Compound  Symmetry  Case  experimental value  Method  Cell volume per atom [Å³/atom]
In4Al3P6Sb  R3m  -  -  GGA-PBEsol  24.4
Cd5SSeTe3  R3m  +1.5% biaxial strain in the (0001) plane  -  PET-OMat-S (machine-learned potential)  33.5
rock-salt ScP  Fm-3m  -  volume = 18.74 Å³/atom (diffraction)  HSE12s  18.8
Pd9AgBi2  P4/mmm  at 4 GPa  -  r²SCAN+SOC  16.2
NbOF2  P4/mmm  -  -  AM05  16.0
CoNi5  Cmmm  -  -  MEAM (force field)  11.0
CoPt4Ni3Si4  Pm  -1.5% biaxial strain in the (001) plane  -  GGA-PBEsol  12.4
SiSn  I-4  -  -  r²SCAN  26.8
Sc4SbTe4  C2/m  -  -  HSE  27.7
DyCuPb  P42/mmc  -  -  r²SCAN  25.5
K2NaZnF6  I4/m  -  -  MS0  14.3
Rh2Au4In7Sn  Pm  -  -  r²SCAN  22.1